Simulation summary

Within rVV10, tungsten molybdenum telluride (WMo3Te8) in Pmm2 (+2% biaxial strain in the (010) plane, other dimensions held) is found to have a mean in-plane stress σ∥ (positive = tensile) of 2.670 GPa.

Within PBE+U, lithium nickel platinum oxide (LiNiPtO4) in Pmc21 is found to have an a of 3.041 angstrom, a b lattice parameter of 4.969 angstrom and a lattice parameter c of 9.705 angstrom.

WC-type molybdenum mononitride in P-6m2 was studied in DFT (PBEsol), where its density of electronic states g(E) within roughly 0.2 eV on either side of the Fermi level equals 0.530 states/eV per atom and its avg. Fermi velocity vF equals 6.425 10⁵ m/s.

Within DFT (PBEsol), hafnium zirconate in P-4m2 (+2.4% shear strain between [001] and [110]) is found to have a strain energy of 0.587 meV atom⁻¹ and a shear stress of 0.726 GPa.

Experimentally, unstrained ZnS (F-43m) has a highest zone-centre phonon of 277 cm⁻¹ (Raman scattering at room temperature). zinc-blende ZnS in F-43m (-2.4% biaxial strain in the (001) plane) was studied in DFT-LDA (remark: without LO-TO splitting), where its ω_max(Γ) equals 311 1/cm.

Mn2PCl in P3m1 (spins alternating (0001) planes) was studied in DFT (PBEsol), where its total magnetic moment per atom equals 0.76 Bohr magnetons per atom.

Within DFT (PBEsol), an isolated sheet of lutetium tritelluride is found to have a min. optical phonon freq. at Γ (imag. as negative) of -26.16 1/cm.

Experiment gives GaSb (F-43m) a band gap of 0.81 eV (zincblende, 4 K). zinc-blende gallium(III) antimonide was studied in DFT-LDA (remark: doubtful: the gap is so narrow that the bands may be crossed or inverted), where its computed lowest direct band-gap energy E_dir equals 0.080 eV.

Within DFT (PBEsol), paraelectric hexagonal YGaO3 (at 3 GPa) is found to have an atomic volume of 12.1 Å³/atom.

InAl3Sb2As2 in C2 was studied in PET-OMAD-S+D3(BJ) (machine-learned potential), where its Debye temperature from elastic constants equals 277.7 K.

Experiment gives unstrained MnPt (P4/mmm) a volume of 13.79 Å³/atom (diffraction). platinum manganese in P4/mmm (+1% biaxial strain in the (001) plane) was studied in DFT (PBE) (remark: doubtful: the run may have ended in a false, metastable or unconverged electronic or spin state), where its atomic volume equals 15.0 Å³/atom.

Within DFT (PBEsol), wurtzite aluminium arsenide in P63mc (+3% biaxial strain in the (0001) plane, other dimensions held) is found to have an average nearest-neighbor distance of 2.495 angstrom, a shortest bond length from Al to its first coordination sphere of 2.495 angstrom and a largest Al–ligand distance in the first coordination shell of 2.514 angstrom.

Fe2PtPd in Pmmm was studied in SevenNet-0 (machine-learned potential) (remark: without LO-TO splitting), where its ω_max(Γ) equals 178 1/cm.

Cs2PdF6 in Fm-3m (+1% uniaxial strain along [111]) was studied in r2SCAN meta-GGA, where its average electron effective mass equals 3.29 m_e.

In4ClBr3 in Cmmm was studied in DFT (PBE), where its volumetric mass density equals 4.921 g cm⁻³, its average nearest-neighbor distance equals 3.395 angstrom, its a equals 7.906 angstrom, its b lattice parameter equals 15.84 angstrom, its lattice parameter c equals 3.959 angstrom and its mean In-site bond distance (CN = 14) equals 3.655 angstrom.

Within r2SCAN meta-GGA, WMo2N3 in P-6m2 (+1% biaxial strain in the (11-20) plane) is found to have a density of electronic states g(E) within roughly 0.4 eV on either side of the Fermi level of 0.463 states/eV per atom, a strain energy of 4.596 meV atom⁻¹ and a mean in-plane stress σ∥ (positive = tensile) of 7.393 GPa.

Within GW (G0W0 from PBE), potassium scandium titanium oxide (KScTi2O6) in P4/mmm is found to have a computed lowest direct band-gap energy E_dir of 3.261 eV.

Within DFT (PBEsol), Co3Ir intermetallic in P-6m2 is found to have a formation energy from the elements of 0.07 eV per atom.

MoSeTe in Pm was studied in rev-vdW-DF2, where its a equals 5.910 angstrom, its b lattice parameter equals 3.417 angstrom, its lattice parameter c equals 13.65 angstrom, its volumetric mass density equals 7.288 g cm⁻³, its average nearest-neighbor distance equals 2.606 angstrom and its conventional-cell β equals 90.81 degrees.

B3Al2P3As2 in Imm2 was studied in DFT (PBEsol), where its bulk modulus B equals 116 GPa.

In experiments on unstrained OsP2 (Pnnm), the volume is 14.64 Å³/atom (diffraction). Within DFT-LDA, marcasite-type OsP2 in Pnnm (+2% uniaxial strain along [100]) is found to have an atomic volume of 14.6 Å³/atom.

Within r2SCAN+rVV10, tantalum ruthenium phosphide (TaRuP2) in Pmm2 is found to have a computed VBM–CBM gap of 0.00 eV.

Th2P2SeS in P21/m (at 3 GPa) was studied in MACE-MPA-0 (machine-learned potential), where its atomic volume equals 21.5 Å³/atom.

When BaS (Fm-3m) is measured, the formation enthalpy is -460 kJ/mol (298 K). Within r2SCAN meta-GGA, barium monosulfide in P63/mmc (started as NiAs type) is found to have a formation energy from the elements of -2.34 eV per atom.

Within r2SCAN meta-GGA, barium cobalt nickel fluoride (BaCoNiF6) in Cc is found to have a largest on-site spin moment of 2.770 μ_B.

Within PET-OMAD-S (machine-learned potential), Ba2TiSbS6 in P-3m1 is found to have a formation energy from the elements of -1.30 eV per atom.

Sn3SiO8 in Immm (Immm order) was studied in HSEsol, where its computed VBM–CBM gap equals 3.22 eV.

tantalum tungsten titanium carbide (Ta4WTiC6) in C2/m (-2.4% biaxial strain in the (100) plane) was studied in vdW-DF-cx, where its atomic volume equals 10.5 Å³/atom.

Within DFT (PBEsol), lanthanum aluminum nickel oxide (La2AlNiO6) in P4/mmm (-0.5% biaxial strain in the (001) plane) is found to have a total magnetic moment per atom of 0.02 Bohr magnetons per atom.

β1-NiZn (+3% biaxial strain in the (001) plane) was studied in DFT (PBE) (remark: without LO-TO splitting), where its ω_max(Γ) equals 239 1/cm.

Within DFT (PBE), Al2NP in P-4m2 is found to have a Voigt–Reuss–Hill shear modulus of 62.70 GPa, a Hill Young's modulus EH of 159.8 GPa, an elastic stiffness c11 of 201.6 GPa, an elastic stiffness c12 of 63.41 GPa, an elastic stiffness c13 of 94.42 GPa and an elastic stiffness c33 of 157.2 GPa.

Within GFN1-xTB (tight binding), SnSi3C4 in P3m1 (+1% biaxial strain in the (0001) plane) is found to have an atomic volume of 11.9 Å³/atom.